Calculated properties

Be2Si2As3P (space group C2)
functional: r2SCAN+rVV10
ΔH_f: -0.33 eV per atom

ilmenite-type CuVO₃ (space group #148)
functional: r2SCAN+U
ΔH_f: -1.80 eV per atom

ErMnNi₄ (space group #216)
functional: r²SCAN
ΔH_f: -0.36 eV per atom

Zr5CuPb3 (space group P63/mcm)
functional: r²SCAN
ΔH_f: -0.39 eV per atom

HgZnSeS (space group #160)
functional: HSE
ΔH_f: -0.58 eV per atom

Zr₂SnC MAX phase
functional: r²SCAN
ΔH_f: -0.88 eV per atom

Cu2CdSiS4 (space group Pmn21)
functional: HSE
ΔH_f: -0.66 eV per atom

Ti₆ON₅ (space group #12)
functional: r²SCAN
ΔH_f: -2.09 eV per atom

BaNi₂Cu₃ (space group #191)
functional: r²SCAN
ΔH_f: 0.08 eV per atom

BaCuZnF₇ (space group #14)
functional: r2SCAN+U
ΔH_f: -2.74 eV per atom

CaThN₂ (space group #166)
functional: r2SCANh
ΔH_f: -1.64 eV per atom

ScZn₁₂ (space group #139)
functional: r²SCAN
ΔH_f: -0.17 eV per atom

Ta5Re3 (space group Im-3m)
functional: r²SCAN
ΔH_f: -0.40 eV per atom

Ti3GeO8 (space group C222)
functional: HSE
ΔH_f: -2.81 eV per atom

TmCu2Ge2 (space group I4/mmm)
functional: r²SCAN
ΔH_f: -0.52 eV per atom

PrNdTe (space group #139)
functional: rev-vdW-DF2
ΔH_f: -1.01 eV per atom

3R-LaCuO₂
functional: HSE06+D3
ΔH_f: -2.38 eV per atom

Mg₂InPN₄ (space group #31)
functional: r²SCAN
ΔH_f: -0.86 eV per atom

ordered Mg₀.₅Cd₀.₅Ag₃ (space group #25)
functional: r²SCAN
ΔH_f: -0.09 eV per atom

LiNbO₂ (space group #194)
functional: r²SCAN
ΔH_f: -2.61 eV per atom

V₆O₁₁ (space group #2)
functional: r2SCAN+rVV10
ΔH_f: -2.72 eV per atom
experiment: formation enthalpy = -4099 kJ/mol (powder, 298.15 K, combustion calorimetry)

Ba₂ZnP₂ (space group #72)
functional: r2SCAN+rVV10
ΔH_f: -1.11 eV per atom

SrAuGa (space group Imm2)
functional: r²SCAN
ΔH_f: -0.73 eV per atom

Ba₃Sc₂O₅Cl₂ (space group #139)
functional: HSE06+D3
ΔH_f: -3.36 eV per atom